According to HSE06+D3, CsF₆W [R3̄] has a largest atomic moment of 0.44 μB, a magnetisation of 0.00 T and a lead of parallel spins over the best other order of 0.0 meV per magnetic atom.
According to HSE, AuBiLi₂ [F4̄3m] has a calculated band gap of 0.00 eV.
At the r2SCAN+U level, CoLa₂O₆Ru [R3̄] shows a density of 7.17 g/cm³ and an energy above competing phases of 12 meV/atom.
At the r2SCAN+rVV10 level, BiF₃O₂Tl₄ [P4/nmm] shows a density of 8.90 g/cm³ and a cohesive energy of 3.56 eV/atom.
According to r²SCAN, Co₂SnU₂ [P4/mbm] (spin polarization neglected) has a volume of 17.8 Å³/atom.
According to optB86b-vdW, beta-tin monosulfide [Cmcm] has a volume of 23.9 Å³/atom. In the lab, SnS (Pnma) shows a volume of 24.54 Å³/atom (diffraction).
According to r²SCAN, La₂O₃Se₂V₂ [I4/mmm] has a density of 6.29 g/cm³, an energy above competing phases of -4 meV/atom and a cohesive energy of 6.05 eV/atom.
According to r2SCAN+D4, BiI₆Li₂Y [Pm] has a volume of 37.3 Å³/atom.